When NbRuC (P4/nmm) is calculated with r²SCAN+SOC, the volume per atom is 12.3 Å³/atom. When Cu3Sr2O5 (Immm) is calculated with DFT-PBEsol, the volume per atom is 12.2 Å³/atom. When Zn2Au3Cu3Y8 (I4/mmm) is calculated with DFT (r2SCAN), the volume per atom is 22.1 Å³/atom. When Ba5As3 (P6_3/mcm) is calculated with DFT-PBEsol, the volume per atom is 36.4 Å³/atom. When Pt2Zr2TeS2Se5 (Pm) is calculated with r²SCAN+rVV10, the volume per atom is 23.2 Å³/atom. We ran DFT-PBEsol on Zn2AgPd8 (Immm) and found that its volume per atom is 14.9 Å³/atom. We ran DFT (r2SCAN) on Ag6SiGeTe8 (Pm) and found that its volume per atom is 30.7 Å³/atom. When HgF2 (Fm-3m) is calculated with DFT-PBEsol, the volume per atom is 14.2 Å³/atom. As measured, HgF2 (Fm-3m) has a volume of 14.17 Å³/atom (diffraction). When In4Bi3LaO12 (Pm) is calculated with DFT-PBEsol, the volume per atom is 13.7 Å³/atom. When ZrHfC (P3m1) is calculated with DFT-PBEsol, the volume per atom is 16.5 Å³/atom. When GaInZnPd4Sc (Immm) is calculated with MACE-MPA-0 (machine-learned potential) (remark: doubtful: it relaxed to a cell whose proportions differ from the given one's by over 8%), the volume per atom is 16.3 Å³/atom. We ran PET-OMAD-S (machine-learned potential) on TaRu2Ge (I4/mmm) and found that its volume per atom is 14.4 Å³/atom.